{"compound": "AuCl3", "space_group": "P21/c", "method": "PET-OMATPES (a learned potential that was trained on r²SCAN), at its own relaxed structure and not DFT's", "volume [Å³ per atom]": 27.6, "expt.": "volume = 26.81 Å³/atom (diffraction)"}
{"compound": "CdI2-type TiCl2", "space_group": "P-3m1", "method": "HSE06+D3", "remark": "it relaxed far from the starting structure", "volume [Å³ per atom]": 21.5}